Na4Sn3GeP4 (space group R3m, No. 160)
functional: r2SCAN+rVV10
total magnetic moment per atom: 0.00 μB/atom

Y2Ti3O7S2 (space group Amm2)
functional: DFT-HSE06
total magnetic moment per atom: 0.00 μB/atom

YCr4C4 (space group P42/nmc, No. 137)
functional: DFT-r2SCAN
calculated energy gap: 0.00 eV

Y2Hf7N10 (space group C2/m, No. 12)
functional: DFT-r2SCAN
enthalpy of formation: -1.85 eV atom⁻¹

Ba2PtH4 (space group I4/mmm, No. 139), (102) surface
functional: r2SCAN+rVV10
surface energy: 0.61 J/m2

Al4AsP3 (space group P63mc, No. 186)
functional: r2SCAN+rVV10
total magnetic moment per atom: 0.00 μB/atom

YAl2 (space group Fd-3m)
functional: DFT-PBEsol
bulk modulus K: 85 GPa
experimental value: bulk modulus = 80 GPa

Mn5Si3 (space group P63/mcm, No. 193), (0001) surface
functional: DFT-r2SCAN
workfunction: 3.46 eV

CaTc2Ge2 (space group I4/mmm, No. 139)
functional: DFT-r2SCAN
maximum local magnetic moment: 0.96 μB
magnetization: 0.00 T
magnitude of the spin polarization at the Fermi level: 0.00 %
energy by which FM order is favored over the best competing order: -7 meV per magnetic atom

CaRh3Zn2 (space group P6/mmm)
functional: DFT-PBEsol
total magnetic moment per atom: 0.00 μB/atom

K2SrSnO4 (space group I-4)
functional: DFT-HSE06
calculated minimum vertical gap between the valence and conduction bands: 4.17 eV
ρ: 3.46 g cm⁻³
energy relative to competing phases: 51 meV/atom

CsSn2Br5 (space group I4/mcm), (001) surface
functional: r2SCAN+rVV10
surface energy: 0.28 J/m2

Ca2Zn2ThSi3O12 (space group I41/acd, No. 142)
functional: DFT-HSE06
calculated energy gap: 5.28 eV

Ca12Ga11Si12AsN36 (space group P1, No. 1), B_Si center
functional: r2SCAN, against HSE06's band edges
defect donor level below the conduction band edge: 2.09 eV
acceptor level above the VBM: 1.55 eV
deepest defect transition level, from the nearer of the VBM and CBM: 1.55 eV

β-WB (space group Cmcm)
functional: DFT-PBEsol
total magnetic moment per atom: 0.00 μB/atom

KCo2S2 (space group I4/mmm, No. 139)
functional: DFT-r2SCAN
ρ: 3.98 g cm⁻³
energy relative to competing phases: 17 meV/atom
cohesive energy: 3.98 eV atom⁻¹
DOS(EF): 0.37 per eV per atom

Li10BaLa4Al4SiO20 (space group Cm, No. 8)
functional: DFT-HSE06
V/N: 11.4 Å³/atom

Sc3AsS3 (space group I4132), (100) surface
functional: HSE06, as a correction to r2SCAN+rVV10
ionization energy of the lowest-energy surface (HSE06): 5.15 eV
E_vac − EC (HSE06): 4.38 eV

Zn2Mo3O8 (space group P63mc)
functional: r2SCAN+U+rVV10
V/N: 10.9 Å³/atom
experimental value: volume = 11.00 Å³/atom (18 K, diffraction)

Li2VO3 (space group C2/m, No. 12), ion: H, by: interstitial, directions: 1
functional: a search for hops corrected in HSE06 (with a learned potential, which alone relaxed some or all structures)
remark: here with no correction for the supercell's size
hydrogen interstitial migration energy along the most favorable pathway (HSE06): 0.52 eV

WMnCo2 (space group Fm-3m, No. 225)
functional: DFT-r2SCAN
maximum local magnetic moment: 3.52 μB
magnetization: 1.54 T
magnitude of the spin polarization at the Fermi level: 34 %
energy by which FM order is favored over the best competing order: 123.2 meV per magnetic atom

Cu14MgO16 (space group P1, No. 1)
functional: r2SCAN+U+rVV10
enthalpy of formation: -0.88 eV atom⁻¹

Y3AsTe3 (space group I4132, No. 214)
functional: r2SCAN+rVV10
V/N: 31.1 Å³/atom

Hg2SnSe4 (space group I-4, No. 82), (103) surface
functional: r2SCAN+rVV10
surface energy: 0.49 J/m2